Simulation summary

trigonal Te (space group #152) / PBEsol / average volume per atom 32 Å³/atom; vs experimental value: volume 33.77 Å³/atom (diffraction)
SnGe3HfSiN8 (space group #6) / PBE / average volume per atom 14 Å³/atom
AlH3 (space group #167) / PBEsol / average volume per atom 8 Å³/atom; vs experimental value: AlH3 (Pnnm): volume 9.52 Å³/atom (293 K, diffraction)
TaVO5 (space group #6) / PBE / average volume per atom 13 Å³/atom; vs experimental value: TaVO5 (Pnma): volume 16.19 Å³/atom (diffraction)